DFT results

1. YScNb₃C₄ (Cm), (001) in-plane biaxial strain of +1.2%: r²SCAN calculated band gap 0.0 eV
2. Pb2MoO5 (I4mm): QSGW calculated band gap 4.5 eV [experiment: Pb2MoO5 (C2/m): band gap = 4.25 eV (single crystal, optical absorption edge)]
3. SrRh2SiGe (Cm): HSE06 calculated band gap 0.0 eV
4. Cd₇S₅SeTe (R3m), 6 GPa: TM calculated band gap 0.0 eV
5. HgMgSeTe (Pmn2₁): PBEsol calculated band gap 0.3 eV
6. Ga₆AlPSb₆ (Imm2): B3LYP+SOC calculated band gap 0.9 eV
7. Ti₅Ir₃Ga₂ (P3m1): PBEsol calculated band gap 0.0 eV
8. Mn₃Fe₂Ni₂ (Imm2), 15 GPa: PBEsol+DMFT calculated band gap 0.0 eV